Calculated properties

We ran DFT-HSE06 on Si substituting for Ge (site 1 of 2) in Al2Ge2O7 (P21/m) (1 in 8) and found that its computed maximum bandgap in the neighbourhood of the Fermi energy is 5.105 eV and its computed ε(lowest unoccupied) − ε(highest occupied) is 5.105 eV.

We ran DFT-HSE06 on chalcostibite copper antimony disulfide (Pnma, No. 62) and found that its computed maximum bandgap in the neighbourhood of the Fermi energy is 1.692 eV and its computed ε(lowest unoccupied) − ε(highest occupied) is 1.692 eV. In experiments on it, the optical gap is 1.4 eV (taken as an indirect edge, at an unstated temperature, by diffuse reflectance, on a powder).

When F replacing O (site 5 of 6) in magnesium zinc tin oxide MgZnSnO4 (Cm, No. 8) (substitution level 1/16) is calculated with TASK, the computed maximum bandgap in the neighbourhood of the Fermi energy is 1.111 eV and the computed ε(lowest unoccupied) − ε(highest occupied) is 0.000 eV.

We ran DFT-r2SCAN on the neutral Cs self-interstitial in cesium potassium cobalt oxide CsK2CoO2 (I4/mmm, No. 139) (30-atom host supercell) and found that its computed maximum bandgap in the neighbourhood of the Fermi energy is 1.111 eV and its computed ε(lowest unoccupied) − ε(highest occupied) is 0.000 eV.

When Sb substituting for P (site 2 of 4) in InGa3P3As (Cm) (1 in 12) is calculated with PBE0, the computed maximum bandgap in the neighbourhood of the Fermi energy is 2.229 eV and the computed ε(lowest unoccupied) − ε(highest occupied) is 2.229 eV.

When a neutral Pt vacancy in Li2PtF6 (P42/mnm) (36-atom cell) is calculated with DD-PBE0 (remark: doubtful: the cell, or its vacuum, may be too small for this result), the computed maximum bandgap in the neighbourhood of the Fermi energy is 2.506 eV.

When Cd replacing Mg in zinc-blende magnesium selenide (substitution level 1/27) is calculated with DFT-HSE06, the computed maximum bandgap in the neighbourhood of the Fermi energy is 3.475 eV and the computed ε(lowest unoccupied) − ε(highest occupied) is 3.475 eV. As measured, undoped MgSe (zinc blende, F-43m) has a band gap of 4.05 eV (300 K).

We ran DD-r2SCANH on Ru replacing Ti in β-aluminum titanate (Cmcm, No. 63) (substitution level 1/6) and found that its computed maximum bandgap in the neighbourhood of the Fermi energy is 3.579 eV, its computed ε(lowest unoccupied) − ε(highest occupied) is 3.579 eV, its cell spin magnetic moment is 2 μ_B and its largest single-site spin moment (m_max) is 1.604 μ_B.

We ran DFT-r2SCAN on a neutral Sc-on-In antisite (site 2 of 2) in rubidium scandium indium chloride RbScIn2Cl6 (R3, No. 146) (40-atom host supercell) and found that its computed maximum bandgap in the neighbourhood of the Fermi energy is 3.056 eV and its computed ε(lowest unoccupied) − ε(highest occupied) is 0.000 eV.

When the neutral Pd self-interstitial in potassium hexafluoropalladate(IV) (K2PdF6) (P-3m1, No. 164) (27-atom host supercell) is calculated with AM05, the computed maximum bandgap in the neighbourhood of the Fermi energy is 0.634 eV and the computed ε(lowest unoccupied) − ε(highest occupied) is 0.442 eV.

When the magnesium zirconium oxide Mg2ZrO4 (Fd-3m, No. 227) is calculated with DFT-r2SCAN, the computed maximum bandgap in the neighbourhood of the Fermi energy is 5.305 eV and the computed ε(lowest unoccupied) − ε(highest occupied) is 5.305 eV.

When Si substituting for Ti in Ba2TiO4 (P21/c) (1 in 4) is calculated with r2SCAN+D3(BJ)-ATM, the computed maximum bandgap in the neighbourhood of the Fermi energy is 4.798 eV and the computed ε(lowest unoccupied) − ε(highest occupied) is 4.798 eV.